Computed values

## Ti4Pt3CoSi8 (space group Pm)
PET-OMat-S (machine-learned potential) results
E$_{form}$: -0.50 eV atom⁻¹

## HfMnPb (space group P$\bar{6}$2c, No. 190)
PBE results
E$_{form}$: 0.19 eV atom⁻¹

## rock-salt GeC
PBE results
E$_{form}$: 1.21 eV atom⁻¹

## Ru3Ag (space group Cmmm)
MACE-MPA-0 (machine-learned potential) results
E$_{form}$: 0.53 eV atom⁻¹

## VFeTiO$_{5}$ (space group Cm, No. 8)
PBEsol results
E$_{form}$: -2.29 eV atom⁻¹

## Bi$_{4}$Si$_{3}$O$_{12}$ (space group I$\bar{4}$3d, No. 220)
r2SCAN results
remark: doubtful: it includes the strain energy of another functional's geometry
E$_{form}$: -2.21 eV atom⁻¹

## MoAg (space group Cmmm, No. 65)
LDA results
E$_{form}$: 0.44 eV atom⁻¹

## AlGa2InSb4 (space group P222)
r2SCAN results
E$_{form}$: 0.06 eV atom⁻¹

## TaPtSe$_{4}$ (space group P2/m, No. 10)
PBE+D3(BJ) results
E$_{form}$: -0.44 eV atom⁻¹

## SnSi$_{11}$ (space group Cm, No. 8)
PET-MAD-S 1.6 (machine-learned potential) results
E$_{form}$: 0.05 eV atom⁻¹

## LaLuSe$_{3}$ (space group P2$_{1}$/m, No. 11)
MACE-MPA-0+D3(BJ) (machine-learned potential) results
remark: doubtful: it relaxed to a cell whose proportions differ from the given one's by over 8%
E$_{form}$: -1.93 eV atom⁻¹

## Ca$_{2}$Mn$_{6}$P$_{5}$ (space group I4/mmm, No. 139)
PBE results
E$_{form}$: -0.69 eV atom⁻¹

## Cd$_{2}$Br$_{3}$I (space group P$\bar{6}$m2, No. 187)
LDA results
E$_{form}$: -0.82 eV atom⁻¹

## CdZnS$_{2}$ (space group P$\bar{6}$m2, No. 187)
SevenNet-l3i5 (machine-learned potential) results
remark: doubtful: it includes the strain energy of another functional's geometry
E$_{form}$: -0.45 eV atom⁻¹

## AlGaNAs (space group Pmm2, No. 25)
PBE+D3(BJ) results
E$_{form}$: -0.38 eV atom⁻¹

## Ti5TaC6 (space group C2/m)
PBE results
E$_{form}$: -0.94 eV atom⁻¹

## Ge$_{2}$SSe (space group P4/mmm, No. 123)
PBEsol results
E$_{form}$: -0.24 eV atom⁻¹

## SnZnSe2 (space group P4mm)
rev-vdW-DF2 results
E$_{form}$: -0.25 eV atom⁻¹

## In$_{5}$As$_{4}$Sb (space group Cm, No. 8)
PBE results
remark: doubtful: it includes the strain energy of another functional's geometry
E$_{form}$: -0.19 eV atom⁻¹

## InI (space group P6$_{3}$/mmc, No. 194)
SCAN results
E$_{form}$: -0.52 eV atom⁻¹
experimental value: InI (Cmcm): formation enthalpy -116.3 kJ/mol (298 K)

## As$_{2}$SeTe$_{2}$ (space group R3m, No. 160)
PBE+D4 results
E$_{form}$: -0.04 eV atom⁻¹

## In5P2As2Sb (space group I-4m2)
PET-OMAD-S (machine-learned potential) results
E$_{form}$: -0.15 eV atom⁻¹

## Ca4Mn3O10 (space group I4/mmm)
PBE+U results
E$_{form}$: -2.57 eV atom⁻¹

## Zn$_{2}$SnGeO$_{6}$ (space group R3, No. 146)
PBE results
E$_{form}$: -1.49 eV atom⁻¹

## Ge$_{2}$InSbSe$_{5}$ (space group R3m, No. 160)
LDA results
remark: doubtful: it includes the strain energy of another functional's geometry
E$_{form}$: -0.27 eV atom⁻¹

## BaHf2O6Sr (space group Amm2)
r2SCAN+rVV10 results
remark: doubtful: it includes the strain energy of another functional's geometry
E$_{form}$: -3.80 eV atom⁻¹

## Ge$_{2}$Bi$_{2}$Te$_{5}$ (space group Cm, No. 8)
PBEsol results
E$_{form}$: -0.10 eV atom⁻¹
experimental value: Ge2Bi2Te5 (P-3m1): formation enthalpy -210 kJ/mol, or -0.2418 eV/atom (powder, 298 K, EMF of concentration cells)

## HfVO$_{4}$ (space group R$\bar{3}$m, No. 166)
LAK results
remark: doubtful: it includes the strain energy of another functional's geometry
E$_{form}$: -3.08 eV atom⁻¹

## Ti$_{3}$CN$_{2}$ (space group C2/m, No. 12)
BLYP results
remark: doubtful: it includes the strain energy of another functional's geometry
E$_{form}$: -1.66 eV atom⁻¹

## GeSiC$_{2}$ (space group P3m1, No. 156)
PBE results
E$_{form}$: 0.09 eV atom⁻¹

## CoFe (space group R-3m)
PBEsol results
E$_{form}$: 0.07 eV atom⁻¹

## ScGe$_{2}$SbSe$_{5}$ (space group P3m1, No. 156)
LDA results
E$_{form}$: -0.65 eV atom⁻¹